Calculated properties

erbium monosilicide (ErSi) (Cmcm) by r2SCAN -> volume 20.8 A^3/atom; vs experiment: volume 20.49 Å³/atom (diffraction)
Li11Ta3O9F4 (Cm) by r²SCAN+rVV10 -> volume 9.1 A^3/atom
SrCdTl2 (P4/mmm) by PBEsol -> volume 28.0 A^3/atom
WAl3B8 (Fmmm) by r2SCAN -> volume 8.5 A^3/atom
ordered TaSe1.5S1.5 (P21/m) by vdW-DF3-opt2 -> volume 20.0 A^3/atom
NaAlS2 (R-3m) by HSE06 -> volume 17.9 A^3/atom
ordered La3In0.5Ga0.5 (P4/mmm) by r²SCAN+rVV10 -> volume 30.7 A^3/atom
Li4Mg4Si3 (Immm) by r2SCAN -> volume 17.6 A^3/atom
Mo2O6·H2O (R3) by r2SCAN -> volume 13.5 A^3/atom
Cd3I5Br (Pmmn) by r²SCAN+rVV10 -> volume 35.0 A^3/atom
vanadia (V2O5) (C2/m) by r²SCAN+rVV10 -> volume 12.3 A^3/atom; vs experiment: volume 12.42 Å³/atom (diffraction)
AgAuH2S2 (Cmme) by r²SCAN+D4 -> volume 18.7 A^3/atom
Rb8Hf4AsF21 (P3m1) by r2SCAN -> volume 19.1 A^3/atom
ordered Ga0.75Al0.25Se (P3m1) by vdW-DF-cx -> volume 24.6 A^3/atom
RhPb (P63/mmc) by r2SCAN -> volume 20.6 A^3/atom; vs experiment: RhPb (P6/mmm): volume 20.61 Å³/atom (diffraction)
CaSb2S4 (R-3m) by r²SCAN+rVV10 -> volume 24.2 A^3/atom
RaGa2Te4 (I422) by r²SCAN+rVV10 -> volume 36.3 A^3/atom
KBaTeBr (P3m1) by vdW-DF-cx -> volume 40.7 A^3/atom
MgGa2 (Imma) by r2SCAN -> volume 18.5 A^3/atom; vs experiment: MgGa2 (P63/mmc): volume 19.01 Å³/atom (diffraction)
LaAuO3 (Pnma) by r2SCAN -> volume 14.8 A^3/atom; vs experiment: LaAuO3 (Pbcm): volume 15.02 Å³/atom (diffraction)
WPO4N (Pmc21) by r2SCAN -> volume 13.2 A^3/atom
Li3Sn (R-3m) by r2SCAN -> volume 17.9 A^3/atom
Sr2Pd2GeP (P-6m2) by PBEsol -> volume 22.6 A^3/atom
NH4GaBr4 (Pnma) by r2SCAN -> volume 22.8 A^3/atom
disodium sulfide (Na2S) (P4/nmm) by r2SCAN -> volume 21.7 A^3/atom; vs experiment: Na2S (Fm-3m): volume 23.39 Å³/atom (diffraction)
Cu6P2S (I4/mmm) by r2SCAN -> volume 13.8 A^3/atom
LaRe4Si2 (Cmmm) by r2SCAN -> volume 17.5 A^3/atom
magnesium indium selenide (MgIn2Se4) (R-3m) by r2SCAN -> volume 27.9 A^3/atom
LaMgGeH (P-6m2) by HSE06 -> volume 18.8 A^3/atom
magnesium acetylide (MgC2) (P42/mnm) by rev-vdW-DF2 -> volume 12.8 A^3/atom
Li2AlBS4 (I-4) by r²SCANh -> volume 17.3 A^3/atom
TlNbI6 (R-3) by r²SCAN+rVV10 -> volume 40.3 A^3/atom